formula & space group & system & theory & remark & result & measured \\
\hline
SnO (tin monoxide) & - & sheet & PBE & - & ionization energy 5.5 eV & - \\
rhombohedral BiAlO$_{3}$ & - & - & PBE & - & V/N 11 Å³ per atom & - \\
AgCu & P4/mmm & +1.5% uniaxial strain along [001] & r2SCAN & - & ρ$_{calc}$ 9.820 g/cm^3; mean nearest-neighbour distance 2.726 Å; smallest first-neighbour distance of silver 2.726 Å; first-shell Ag bond distance (max.) 2.758 Å; average strain perpendicular to the loading direction -0.577 % & unstrained AgCu (amorphous): density 9.75 g/cm³ (metallic glass) \\
ZrSi$_{7}$C$_{5}$Ge$_{3}$ & Pm, monoclinic & - & PET-OMat-S (machine-learned potential) & without LO-TO splitting & highest optical phonon frequency at Γ 869 cm-1 & - \\
K$_{10}$N$_{3}$I & P$\bar{6}$m2, hexagonal & +1.2% uniaxial strain parallel to [0001] & revPBE & - & V/N 40 Å³ per atom & - \\
MnAuP & P$\bar{6}$2m, hexagonal & - & rev-vdW-DF2 & - & density of states within about 0.2 eV of the Fermi energy 0.845 states/eV per atom; spin polarisation in the vicinity of the Fermi level -31.41 %; largest local spin magnetic moment μ$_{spin}$ 3.687 μ_B & - \\
C15 NbCo$_{2}$ & - & -1.5% isotropic strain within the (110) plane & PET-MAD-S 1.6 (machine-learned potential) & - & V/N 12 Å³ per atom & unstrained NbCo2 (Fd-3m): volume 12.95 Å³/atom (diffraction) \\
In4P2AsSb & R3m & - & PBE & - & lowest Γ-point phonon frequency excluding acoustic modes (imaginary reported as negative) 30.56 cm-1 & - \\